Simulation summary

Calculations on Al2Te2ClBr (space group Cm) with r2SCAN+D3(BJ) yield an atomic volume of 32.2 Å³/atom.
With SOGGA, we obtain for the manganese gallium germanide MnGaGe (space group P4/nmm) (+1% biaxial strain in the (001) plane) a magnetization M of 0.56 μB/atom. In the lab, unstrained MnGaGe (P4/nmm) shows a saturation moment per atom of 0.5533 μB (4.2 K, saturation magnetization).
With r2SCAN+D3(BJ), we obtain for BaSiP2O8 (space group C2/m) (-2.4% biaxial strain in the (001) plane) a calculated direct gap Eg,dir of 6.270 eV.
With DFT (LDA), we obtain for BiInOS2 (space group P4/nmm) a formation energy of -0.99 eV atom⁻¹.
Calculations on Au4Ag2In3 intermetallic (space group C2/m) with DFT-HSE06 yield an atomic volume of 19.6 Å³/atom.
Calculations on Ta3NbO10 (space group Cm) (at 4 GPa) with vdW-DF (remark: doubtful) yield a harmonic mean of the directional hole effective masses of 2.127 m0.
With B1WC, we obtain for the calcium niobium nitride Ca2NbN3 (space group C2/c) (-2% biaxial strain in the (010) plane) a calculated direct gap Eg,dir of 3.476 eV.
With WC, we obtain for the cadmium tin magnesium selenide Cd3SnMgSe5 (space group R3m) a density of electronic states g(E) within roughly 0.2 eV on either side of the Fermi level of 0.084 states/eV per atom.
With DFT-PBEsol, we obtain for HfFe6Ir (space group P4/mmm) a formation energy of -0.05 eV atom⁻¹.
With DFT-r2SCAN, we obtain for RuPtCoAl3 intermetallic (space group P4mm) a density of electronic states g(E) within roughly 0.2 eV on either side of the Fermi level of 0.286 states/eV per atom, a spin polarization near EF of 4.72 % and a maximum local spin moment of 0.644 μ_B.
With MACE-MPA-0 (machine-learned potential), we obtain for TiNb5Ga2C2 (space group Amm2) a formation energy of -0.55 eV atom⁻¹.
Calculations on the calcium hafnium sulfide Ca6HfS8 (space group Fm-3m) with WC yield a calculated band-gap energy of 2.15 eV.